Calculated properties

Calculations on GeSiO4 [C2] (-2.4% biaxial strain in the (001) plane) with DFT-PBE yield a mean electron mass of 0.58 m_e.

With GFN1-xTB (tight binding), we obtain for 14H-SiC [P3m1] (+3% (101̄0) biaxial strain) a mean electron mass of 0.65 m_e. In the lab, unstrained SiC (phase not stated) shows an electron mass of 0.6 m_e (mean value).

Calculations on alpha-MgH₂ (at 8 GPa) with DFT-PBE yield a mean electron mass of 0.53 m_e.

With DFT (LDA), we obtain for rhombohedral Sc₂YInO₆ [R3] (+0.5% (0001) biaxial strain) a mean electron mass of 0.52 m_e.

Calculations on trigonal Zn₄SSe₂Te [P3m1] (+2.4% (0001) biaxial strain) with DFT (r2SCAN) yield a mean electron mass of 0.15 m_e.

Calculations on Ba2ZrSnO6 [P4/mmm] (+0.5% uniaxial strain along [100]) with DFT-PBEsol yield a mean electron mass of 0.31 m_e.

Calculations on AlInO3 [R3c] (-0.8% biaxial strain in the (0001) plane) with DFT-PBEsol yield a mean electron mass of 0.29 m_e.

Calculations on a 2D sheet of PbCl₂ (using the PbBr₂ cell parameters) with DFT-PBE yield a mean electron mass of 0.45 m_e.

Calculations on orthorhombic In₂Ga₂AlN₅ [Imm2] (+2% (001) biaxial strain) with DFT-PBE yield a mean electron mass of 0.12 m_e.

With DFT-PBEsol, we obtain for B-Nb₂O₅ [C2/c] (uniaxial strain ε = -1.6% along [010]) a mean electron mass of 1.19 m_e. In the lab, Nb2O5 (α) shows an electron mass of 4 m_e (oxygen-deficient, n-type, Seebeck effect).

With DFT-PBEsol, we obtain for orthorhombic MgCdZn₂O₄ [Amm2] (+1.6% [010] uniaxial strain, lateral dimensions fixed) a mean electron mass of 0.17 m_e.

Calculations on cubic CsGeI3 [Pm-3m] with SCAN yield a mean electron mass of 0.09 m_e.

With DFT-PBEsol, we obtain for Pb2In2O5 [Ima2] a mean electron mass of 0.41 m_e.

Calculations on orthorhombic Pb₂ScNbO₆ [Amm2] with DFT (r2SCAN) (remark: doubtful) yield a mean electron mass of 0.89 m_e.

With DFT (LDA), we obtain for hexagonal BN [P6₃/mmc] (+1% (0001) biaxial strain) a mean electron mass of 0.49 m_e.

Calculations on Ta3VO10 [Amm2] (+4.5% shear strain between [001] and [100]) with DFT (r2SCAN) (remark: doubtful) yield a mean electron mass of 1.81 m_e.

Calculations on orthorhombic BaSrHfPbO₆ [Pmm2] with DFT-PBE yield a mean electron mass of 0.28 m_e.

With revTPSS, we obtain for Cd3SiGe2N6 [C2/m] (on the lattice of Zn3SiGe2N6) a mean electron mass of 0.23 m_e.

Calculations on cubic Al₄Sb₃P [P4̄3m] with WC yield a mean electron mass of 0.20 m_e.

Calculations on tetragonal SnMgO₂ [P4mm] with DFT (LDA) yield a mean electron mass of 0.50 m_e.

With DFT (r2SCAN), we obtain for monoclinic TaVO₅ [Pm] (at 1.5 GPa) (remark: doubtful) a mean electron mass of 1.42 m_e.

Calculations on GaScO3 [R3c] with DFT-PBE yield a mean electron mass of 0.47 m_e.

With DFT-PBEsol, we obtain for HfTiO4 [C2/m] a mean electron mass of 2.10 m_e.

With LDA (VWN), we obtain for trigonal Sc₂Ge₂Te₅ [P3̄m1] a mean electron mass of 0.49 m_e.

With DFT (r2SCAN), we obtain for monoclinic Cd₄ZnHgTe₆ [Pm] (uniaxial strain ε = +0.75% along [010]) a mean electron mass of 0.07 m_e.

With MS2, we obtain for Zr3Si3N8 [P31c] a mean electron mass of 1.62 m_e.

Calculations on trigonal InAlP₂ [P3m1] (uniaxial strain ε = +2% along [11̄00]) with DFT-PBEsol yield a mean electron mass of 0.39 m_e.

With optB88-vdW, we obtain for scheelite SrWO4 [I41/a] (+3.6% uniaxial strain along [001]) a mean electron mass of 2.89 m_e.

Calculations on trigonal InGaP₂ [P3m1] (-2.25% (101̄0) biaxial strain) with DFT-PBEsol yield a mean electron mass of 0.12 m_e. Measurements on InGaP2 (alloy, F-43m) find an electron mass of 0.092 m_e (film, optically detected cyclotron resonance).

With DFT (r2SCAN), we obtain for rhombohedral MgCdHfGeO₆ [R3] a mean electron mass of 0.35 m_e.

Calculations on orthorhombic HfSn₂SiO₈ [Cmm2] (-2.25% [010] uniaxial strain, lateral dimensions fixed) with DFT (LDA) yield a mean electron mass of 0.33 m_e.

With rVV10, we obtain for ScGe2SbS5 [P3m1] (remark: doubtful) a mean electron mass of 0.74 m_e.